Calculated properties

Na2NiH6 [Fm-3m] | r²SCAN | net magnetic moment μ 0.00 μ_B/atom
HfBrCl [P-3m1] | a fit to the RPA's screening (on r²SCAN's bands) | inverse screening length μ 1.32 Å⁻¹
InCrO4Cl [C2/m] | r²SCAN+rVV10 | formation energy from the elements -1.74 eV/atom
ilmenite lithium metaniobate | the learned potential PET-MAD, at its own relaxed structure and not DFT's | equilibrium volume predicted by a machine-learned interatomic potential 11.07 Å³/atom | MLFF-predicted E_form after MLFF relaxation -2.768 eV/atom | energy relative to competing phases from a machine-learning potential at its own optimized geometries 35 meV atom⁻¹; vs experiment: volume 11.26 Å³/atom (diffraction); LiNbO3 (hexagonal, R3c): formation enthalpy -1365.2 kJ/mol, or -2.8299 eV/atom (298 K)